Calculated properties

formula & space group & theory & atomic volume [Å³ per atom] & lab value \\
\hline
MoGaO₂ & P2/c & r²SCAN & 11.6 & - \\
GaSc₅Te₄ & I4/m & r²SCAN+rVV10 & 24.5 & - \\
W₂PbO₈ & P2/c & HSE & 13.0 & - \\
Sr₄Ca₃CdCo₄P₈O₃₂ & P1 & r²SCAN+U & 12.6 & - \\
CO2 & Pa-3 & rev-vdW-DF2 & 14.7 & volume = 14.82 Å³/atom (150 K, diffraction) \\
Hf3SnO8 & I-42m & r²SCAN & 11.2 & - \\
PbGe₃S₄ & Pm & r²SCAN & 23.0 & - \\
YGe₃ & Pmma & r²SCAN & 20.8 & - \\
MoMg₃O₆ & R3̄ & r²SCAN+U & 10.8 & - \\
Sn₃Ni₁₂Nb & P4/mmm & r²SCAN & 12.4 & - \\
Bi2GeS4 & R-3m & r²SCAN+rVV10 & 24.3 & - \\
Cu₃LaGe & Cmcm & r²SCAN+rVV10 & 17.4 & - \\
BaZrF6 & Cmme & r²SCAN & 15.0 & volume = 15.02 Å³/atom (293 K, diffraction) \\
PbSbO₂I & Cmcm & HSE06+D3 & 20.8 & - \\
Co₃Mn & Fm3̄m & r²SCAN & 11.5 & - \\
Sc₂YSi₄ & Immm & r²SCAN & 18.4 & - \\
Ag₄Ga₃RhS₈O₃₂ & C2/m & r²SCANh & 12.3 & - \\
Co₆Fe & I4/mmm & r²SCAN & 11.1 & - \\
FeGdSi & P4/nmm & r²SCAN & 18.4 & - \\
Y3Co2Ga9 & Immm & r²SCAN & 17.1 & - \\
CaLiAs & Pnma & HSE & 20.5 & - \\
Cu₂GeTe₂S & Imm2 & r²SCAN+rVV10 & 23.4 & - \\
MgTeO₄ & P2/c & r²SCANh & 10.9 & - \\
ErSiH & Cmcm & r²SCAN & 14.3 & - \\
IrNi₂ & Immm & r²SCAN+rVV10 & 11.9 & - \\
NaCl-type CeTe & - & r²SCAN+rVV10 & 32.9 & volume = 31.95 Å³/atom (diffraction) \\
ReSn₆La₁₇O₃₆ & P1 & r²SCAN & 17.5 & - \\
stannite-type InZn₂CuS₄ & - & r²SCAN & 20.4 & - \\
AlFeHf & Amm2 & r²SCAN & 15.7 & - \\
MoSi2-type PdZr₂ & - & GGA-PBEsol & 19.4 & volume = 19.87 Å³/atom (diffraction) \\
Pd₆FeTa & P4/mmm & r²SCAN & 14.8 & - \\
Ga₂Rh₂Ac & P4/nmm & r²SCAN & 19.6 & - \\